Computed values

PET-OMat-S (machine-learned potential) predicts that ordered Si$_{0.5}$Ge$_{2.5}$Sb$_{4}$ (Pm) has a lowest zone-center optical phonon frequency (negative if imaginary) of -58.44 cm^-1.
HSE06 predicts that ordered CdS$_{0.2}$Se$_{0.8}$ (R3m) ((001) in-plane biaxial strain of +2%) has a computed energy band gap of 1.53 eV.
PBEsol predicts that Au$_{2}$AgSn (P$\bar{6}$m2) ((0001)-plane biaxial strain: +1.6%, cell clamped out of plane) has a near-Fermi-level density of states (DOS, window half-width ≈ 0.2 eV) of 0.514 states/eV per atom, a mean Fermi velocity ⟨v$_{F}$⟩ of 7.504 10⁵ m/s, an energy difference ΔE with respect to the unstrained lattice of 5.548 meV per atom and a mean biaxial stress (tension positive) of 2.674 GPa.
PET-OMat-S (machine-learned potential) predicts that PtAs (P6$_{3}$/mmc) has a K$_{0}$ of 140 GPa.
CHGNet 0.3.0 (machine-learned potential) gives ZrO$_{2}$ (P4$_{2}$/nmc) (uniaxially strained by +1% along [001]) an atomic volume of 11.8 Å3/atom. Experiment gives unstrained ZrO2 (P42/nmc) a volume of 11.13 Å³/atom (diffraction).
EAM (force field) gives TaW$_{2}$Co$_{2}$ (I4/mmm) a K$_{0}$ of 203 GPa.
PBE gives NiAgCu$_{2}$In$_{2}$ (P$\bar{6}$m2) (external pressure of 1.5 GPa) a (V − V$_{0}$)/V$_{0}$ of -1.339 %.
non-SCC DFTB (tight binding) predicts that high quartz (SiO$_{2}$) ((11$\bar{2}$0) in-plane biaxial strain of +3%) has an energy difference ΔE with respect to the unstrained lattice of 15.88 meV per atom and a mean biaxial stress (tension positive) of 6.525 GPa.
PBE+D4 predicts that wurtzite SiC has an energy relative to the Cm phase of -876.3 meV per atom.
PET-OMat-S (machine-learned potential) gives In$_{2}$Ga$_{3}$As$_{3}$P$_{2}$ (R3m) an atomic volume of 24.9 Å3/atom.
PBE+U predicts that Li$_{2}$NiMn$_{3}$O$_{8}$ (R$\bar{3}$m) ((0001) in-plane biaxial strain of +1%) (remark: not the ground state) has a total magnetic moment per atom of 0.79 μB per atom. In the lab, unstrained LiNi0.5Mn1.5O4 (cation-ordered cubic spinel, P4332) shows a saturation moment per atom of 0.4571 μB (powder, 2 K, VSM magnetization isotherm).
PBE predicts that ordered Si$_{0.5}$Ge$_{0.5}$ (Pmma) ((100) in-plane biaxial strain of -2.4%) has an energy difference ΔE with respect to the unstrained lattice of 14.41 meV per atom and a mean biaxial stress (tension positive) of -4.443 GPa.